First-principles data

As measured, bulk GaP0.4As0.6 (alloy, F-43m) has a band gap of 1.91 eV (300 K). At the WC level, a (100)-oriented surface of ordered GaP0.4As0.6 in Imm2 (t_film = 5.9 Å) shows a calculated band gap of 0.3 eV. In the lab, bulk GaP0.5As0.5 (alloy, F-43m) shows a band gap of 2.0 eV (300 K). At the HSE06@PBE level, a (100)-oriented surface of ordered GaP0.5As0.5 in C2/m (t_film = 13.1 Å) shows a calculated band gap of 0.7 eV.